Formula; Space group; Theory; Remark; Result; measured
AlGaN4Sc2; P3m1; PBEsol; -; formation enthalpy -1.36 eV atom⁻¹; -
C3Ge2Si3; Pm; PBEsol; -; formation enthalpy 0.25 eV atom⁻¹; -
Hf4Ir4Bi3Sb; P-43m; HSE06; -; "directionally averaged hole effective mass (harmonic mean) 0.161 m₀; mixing enthalpy with respect to F-43m HfIrSb and F-43m HfIrBi 1.260 meV per atom"; -
BrCs; P63/mmc; r²SCAN; without LO-TO splitting; ω_max(Γ) 86 cm⁻¹; BrCs (Pm-3m): highest zone-centre phonon = 76.39 cm⁻¹ (measured phonon dispersion)
Ta3Ge2Sn; P3m1; LDA; -; atomic volume 20.2 Å³ per atom; -
TiNiIn5; P4/mmm; HSE06; -; lowest Γ-point phonon frequency excluding acoustic modes (imaginary reported as negative) 73.81 cm⁻¹; -
BaPb2S3; Immm; r²SCANh; -; calculated Eg^dir 2.421 eV; -
H6Hf2SnTe3; Cm; LDA; -; density of states within about 0.4 eV of the Fermi energy 0.337 states/eV per atom; -
ilmenite-type ZnSnO3; R-3; r²SCAN+D3(BJ)-ATM; -; formation enthalpy -1.75 eV atom⁻¹; -
Au2Y; I4/mmm; BEEF-vdW; -; atomic volume 21.8 Å³ per atom; -
Na4AuBr2Cl; P2/m; PBEsol; -; atomic volume 25.2 Å³ per atom; -
Ge5S4Te; C2/m; r²SCAN; -; Ge-site bond length averaged over the 6 nearest neighbours 2.789 Å; -